Na2ZnV2O7 (P-421m): theory against experiment

Lattice constant c. Measurements give 5.113 Å (X-ray and neutron powder diffraction). Calculations give 5.209 Å with PBE+U.

Lattice constant a. In the lab it is 8.271 Å (X-ray and neutron powder diffraction). Calculations give 8.408 Å with PBE+U.